Computed values

Task: estimate the HSE06 result for Cu2MgS4Si (100) [No. 121] (slab thickness = 8.1 Å).
Answer: calculated minimum direct energy gap 2.113 eV
Experimentally, bulk Cu2MgS4Si (Pmn21) has a band gap of 3.2 eV (powder, UV/Vis/NIR diffuse reflectance).

Task: estimate the PET-OMat-S (machine-learned potential) result for Fe8Pt (100) [No. 139] (slab thickness = 8.6 Å).
Answer: surface energy σ 2.44 J/m^2

Task: estimate the r²SCAN result for Se substituting for O (site 2 of 3) in HgZn3O4 [Pmn21] (1 in 16).
Answer: a-axis length 6.798 Å, cell parameter along the b axis 5.789 Å, lattice parameter c 5.502 Å, mean dopant–neighbour distance over the 3 closest atoms 2.398 Å and change in cell volume per atom 3.698 %

Task: estimate the PBEsol result for the neutral Be self-interstitial (Be_i) in BeHSbSr [No. 156] (72-atom supercell) (remark: doubtful).
Answer: net spin magnetization integrated over the cell 0.250 μ_B and largest local magnetic moment (spin contribution) 0.030 μ_B

Q: What does r2SCAN+D3(BJ)-ATM give for Sc3Si2Zn4 (10-10) [No. 189] (slab thickness = 5.6 Å)?
A: The work function is 3.47 eV.

Task: estimate the HSEsol result for a freestanding sheet of MnO8Pt3 [No. 166] (1L) (remark: not the ground state).
Answer: calculated bandgap 2.82 eV

Task: estimate the SevenNet-0 (machine-learned potential) result for Ca8In2Pt (001) [No. 12] (slab thickness = 6.7 Å).
Answer: surface energy σ 0.36 J/m^2

Q: What does RS-DDH give for a Ge dopant on a P site (Ge_P) (site 2 of 2) in CaNa2O7P2 [No. 2] (1/8 substitution)?
A: The calculated highest occupied to lowest unoccupied eigenvalue gap is 4.885 eV, the net spin magnetization integrated over the cell is 1 μ_B and the largest local magnetic moment (spin contribution) is 0.805 μ_B.

Q: What does WC give for a Ba dopant on a Na site (Ba_Na) in CNa [No. 71] (1/16 substitution) (remark: doubtful: it includes the strain energy of another functional's geometry)?
A: The ΔE_sub is 0.53 eV.

Task: estimate the MS0 result for O5TiW [No. 8].
Answer: hole eff. mass (directional harmonic avg.) 2.335 m₀

Q: What does N12 give for MgPbS2 (11-20) [No. 166] (slab thickness = 3.9 Å) (remark: doubtful: it includes the strain energy of another functional's geometry)?
A: The surface energy σ is 0.18 J/m^2.

Task: estimate the PBEsol result for a neutral S vacancy (V_S) in La3S2Se [No. 164] (24-site supercell, all Δμ = 0 relative to the elemental phases).
Answer: E_form 4.90 eV

Q: What does PBEsol give for Co2Pd3Si10 [Immm]?
A: The ΔHf is -0.42 eV atom⁻¹.

Task: estimate the r²SCAN result for an Al dopant on a Zn site (Al_Zn) (site 1 of 5) in HgS3Te3Zn5 [No. 156] (1/15 substitution).
Answer: a-axis length 4.137 Å, lattice parameter c 20.44 Å, mean dopant–neighbour distance over the 4 closest atoms 2.421 Å and change in cell volume per atom 1.186 %

Task: estimate the PBEsol result for a Se dopant on a N site (Se_N) in hexagonal NW [No. 187] (1/18 substitution).
Answer: ΔE_sub 4.33 eV

Q: What does r2SCAN+SOC give for AgCa5Pd4 (101) [No. 123] (slab thickness = 13.7 Å)?
A: The calculated bandgap is 0.00 eV.